According to MACE-MPA-0 (machine-learned potential), RhNi in R-3m has a volume of 13 Å3/atom.

According to PET-OMAD-S (machine-learned potential), Al1 Ga2 N3 in P3m1, trigonal (-1% equibiaxial strain in (11-20)) has a volume of 11 Å3/atom.

According to DFT-PBE, Al2 In1 La2 Sb1 in Imm2, orthorhombic (-1% equibiaxial strain in (001)) has a volume of 27 Å3/atom.

According to DFT-PBE, HfTiSi8C10 in Cm has a volume of 11 Å3/atom.

At the DFT-r2SCAN level, Ge1 Ni3 Pd1 Si3 in Pm, monoclinic (+1% equibiaxial strain in (100)) shows a volume of 13 Å3/atom.

At the GFN1-xTB (tight binding) level, wurtzite InP in P63mc shows a volume of 27 Å3/atom. In experiments on InP (F-43m), the volume is 25.41 Å³/atom (diffraction).

According to MACE-MPA-0 (machine-learned potential), Cr1 N2 Nb1 in P4/mmm, tetragonal (ε_[001] = +0.8%, uniaxial) has a volume of 10 Å3/atom.

At the DFT-PBE level, Al8 Cu4 Y1 in I4/mmm, tetragonal (ε_[110] = -1.5%, uniaxial) shows a volume of 15 Å3/atom.

At the DFT-PBE level, CuPt-ordered InGaSb2 in R3m (-1.2% uniaxial strain along [0001]) shows a volume of 33 Å3/atom.

At the MACE-MPA-0 (machine-learned potential) level, 2H-SiC in P63mc (+1% biaxial strain in the (11-20) plane) shows a volume of 11 Å3/atom. Experimentally, unstrained SiC (P63mc) has a volume of 10.34 Å³/atom (diffraction).

According to optB86b-vdW, ZrTiSi4 in F222 (-1.6% biaxial strain in the (010) plane) has a volume of 15 Å3/atom.

According to DFT-PBE, Al3 N1 Sb2 in P3m1, trigonal (-2.4% equibiaxial strain in (0001)) has a volume of 22 Å3/atom.

According to DFT-PBEsol, N2 Nb1 Ta1 in P-6, hexagonal has a volume of 11 Å3/atom.

According to GFN1-xTB (tight binding), C2 Ge8 Si1 Sn1 in Cm, monoclinic (-0.8% equibiaxial strain in (010)) has a volume of 20 Å3/atom.

At the DFT-PBEsol level, F6 Nb1 Zr1 in Fm-3m, cubic shows a volume of 18 Å3/atom.

According to DFT-PBE, B4 Lu1 Ni1 in Pbam, orthorhombic has a volume of 9 Å3/atom.

At the CHGNet 0.3.0 (machine-learned potential) level, AuC6 in P6/mmm (remark: doubtful: it relaxed to a cell whose proportions differ from the given one's by over 8%) shows a volume of 14 Å3/atom.

According to DFT-PBE, B2 Ba1 Ga2 in I4/mmm, tetragonal has a volume of 18 Å3/atom.

At the DFT-PBE level, O2 Si1 in Pna2_1, orthorhombic (ε_[001] = -1.5%, uniaxial) shows a volume of 15 Å3/atom. Experimentally, unstrained O2 Si1 (P3221) has a volume of 12.55 Å³/atom (diffraction).

At the vdW-DF level, Al2 O3 in R-3, rhombohedral shows a volume of 9 Å3/atom. In experiments on Al2 O3 (R-3c), the volume is 8.50 Å³/atom (diffraction).

At the MACE-MPA-0 (machine-learned potential) level, As1 O1 Ta1 in P2_1/c, monoclinic shows a volume of 16 Å3/atom.

According to PET-MAD-S 1.6 (machine-learned potential), S2 W1 Zr1 in Pmm2, orthorhombic has a volume of 16 Å3/atom.

At the DFT-PBEsol level, Ge1 Si1 in Cm, monoclinic shows a volume of 21 Å3/atom.

According to SevenNet-l3i5 (machine-learned potential), elpasolite Rb2NaCrF6 has a volume of 16 Å3/atom. Measurements on it find a volume of 14.91 Å³/atom (diffraction).